[AM05] cubic ScPd (space group Pm-3m, cubic): volume = 17.4 Å³/atom [lab value: volume 17.69 Å³/atom (diffraction)]
[r²SCAN+D3] LaAgSb2 (space group P4/nmm): volume = 26.3 Å³/atom
[r²SCAN+rVV10] rhombohedral Bi2Te3 (space group R-3m, rhombohedral): longitudinal speed of sound = 2.66 km/s, transverse speed of sound = 1.55 km/s, Debye temperature = 151 K [lab value: longitudinal speed of sound 2600 m/s (bulk reference value), transverse speed of sound 1.55 km/s (polycrystal, 300 K, resonant ultrasound), Debye temperature 155 K (calorimetric, near 0 K, from T^3 law)]
[LAK] half-Heusler MnNiSb (space group F-43m): spin moment of Mn = 4.00 μB, spin moment of Ni = 0.21 μB [lab value: ordered moment 3.79 μB (for Mn, 15 K, polarized neutron scattering), ordered moment 0.19 μB (for Ni, at 15 K, by polarised neutron scattering)]
[optB88-vdW] ZnWO4 (space group P2/c): elastic constant C33 = 277 GPa, elastic constant C44 = 65.1 GPa, elastic constant C66 = 24.9 GPa
[HSE06] cubic Ni2HfGa (space group Fm-3m, cubic): formation energy = -0.58 eV/atom
[r²SCAN] orthorhombic Ba5(BO3)3F (space group Pnma, orthorhombic): lattice constant a = 7.634 Å, lattice constant b = 14.835 Å, lattice constant c = 10.304 Å [lab value: a = 7.608, b = 14.83, c = 10.287 Å (293 K, diffraction, on the paper's own axes)]
[optB88-vdW] AlB2-type CrB2 (space group P6/mmm, hexagonal) (remark: in its own antiferromagnetic order): magnetic moment = 0.00 μB/atom
[rVV10] monoclinic Hg3Se2Br2 (space group C2/m, monoclinic): volume = 30.2 Å³/atom [lab value: volume 28.79 Å³/atom (diffraction)]
[r²SCAN0] blue vitriol (CuSO4·5H2O), on the r2SCAN+rVV10 structure: computed band gap = 6.17 eV
[r²SCAN with independent particles and HSE06's gap] perovskite KZnF3 (space group Pm-3m), on the r2SCAN structure: electronic permittivity = 2.19 [lab value: electronic permittivity 2.17 (single crystal, infrared reflectivity at room temperature)]
[BLYP] rhombohedral CuSiO3·H2O (space group R-3, rhombohedral): computed band gap = 0.94 eV [lab value: band gap 3.8 eV (rhombohedral dioptase, hexahydrate, powder, 300 K, UV-VIS reflectance)]
[vdW-DF-cx] stephanite (Ag5SbS4): volume = 20.0 Å³/atom [lab value: volume 20.80 Å³/atom (diffraction)]
[HSE06] rock-salt SrO (space group Fm-3m): TO phonon at Γ = 207 cm⁻¹ [lab value: zone-centre TO phonon 227 cm⁻¹]
[rVV10] K2SO4 (space group Pnma): elastic constant C33 = 65.5 GPa, elastic constant C44 = 13.5 GPa, elastic constant C66 = 21.1 GPa
[HSE06+D3] double perovskite Ca2AlTaO6: lattice constant a = 5.314 Å, lattice constant b = 5.379 Å, lattice constant c = 9.217 Å, cell angle β = 125.06 degrees
[r²SCAN] hexagonal Re2C (space group P6_3/mmc, hexagonal): volume = 11.5 Å³/atom
[DD-RSH-CAM with spin-orbit coupling] rhombohedral BiI3 (space group R-3, rhombohedral), on the r2SCAN+rVV10 structure: computed least direct gap = 2.36 eV [lab value: smallest direct gap 1.96 eV (single crystal, spectroscopic ellipsometry)]
[QSGW with the vertex] cubic CsPbCl3 (space group Pm-3m, cubic), on the r2SCAN+rVV10 structure: computed least direct gap = 4.06 eV
[HSEsol] B1 CdO: formation energy = -1.09 eV/atom [lab value: formation enthalpy -258.4 kJ/mol (cubic, 298 K)]
[optB86b-vdW] covellite CuS (space group P63/mmc): lattice constant a = 3.784 Å, lattice constant c = 16.373 Å [lab value: a = 3.8 Å]
[r²SCAN] C15 ZrMo2 (space group Fd-3m): bulk modulus = 197 GPa [lab value: bulk modulus 200.4 GPa]
[PBE+D3] lead hexaferrite (PbFe12O19) (remark: D3 may have made this false): magnetic moment = 0.62 μB/atom [lab value: saturation moment per atom 0.625 μB (magnetoplumbite, crystal-oriented sample, extrapolated to 0 K and infinite field)]
[vdW-DF3-opt2] rhombohedral perovskite PrAlO3: formation energy = -3.51 eV/atom